AuCd-type IrMo / MACE-MPA-0 (machine-learned potential) / mean atomic volume: 14.9 Å3/atom; vs observed: volume = 14.64 Å³/atom (diffraction)
cubic tin(II) telluride, +2% biaxial strain parallel to (111) / PBEsol+SOC / mean atomic volume: 31.6 Å3/atom; vs observed: unstrained SnTe (Fm-3m): volume = 31.11 Å³/atom (diffraction)
CdRb2F2Cl2 (I4/mmm, No. 139), at a pressure of 4.5 GPa / DFT-PBEsol / mean atomic volume: 20.9 Å3/atom
HfPtS2 (R-3m) / PET-OMat-S (machine-learned potential) / mean atomic volume: 20.3 Å3/atom
Al2InP3 (P3m1, No. 156), at a pressure of 1 GPa / DFT-PBEsol / mean atomic volume: 21.7 Å3/atom
Zn2CdCaS4 (Amm2, No. 38) / DFT-PBEsol / mean atomic volume: 23.0 Å3/atom
ZnNiHf4 (Cmmm, No. 65) / DFT-PBEsol / mean atomic volume: 18.2 Å3/atom
YSI (Pmmn, No. 59) / optB88-vdW / mean atomic volume: 34.0 Å3/atom
Pb3SO4I2 (Amm2, No. 38) / DFT (r2SCAN) / mean atomic volume: 21.8 Å3/atom
Ni7Cu (Fm-3m) / optB88-vdW / mean atomic volume: 10.9 Å3/atom
AlW2Si3 (P4mm, No. 99) / mBEEF / mean atomic volume: 13.6 Å3/atom
CuRuMo2 (Cmmm, No. 65) / GAM / mean atomic volume: 14.4 Å3/atom
InAgSb (P4/nmm, No. 129) / DFT-PBEsol / mean atomic volume: 24.7 Å3/atom
CaO (F-43m) / MS-B86bl / mean atomic volume: 18.6 Å3/atom; vs observed: CaO (Fm-3m): volume = 13.91 Å³/atom (diffraction)
Hg4BeSe5 (I-4, No. 82) / MACE-MPA-0 (machine-learned potential) / mean atomic volume: 27.4 Å3/atom
Pt2Cu3Ag3 (Fmmm) / DFT-PBEsol / mean atomic volume: 14.3 Å3/atom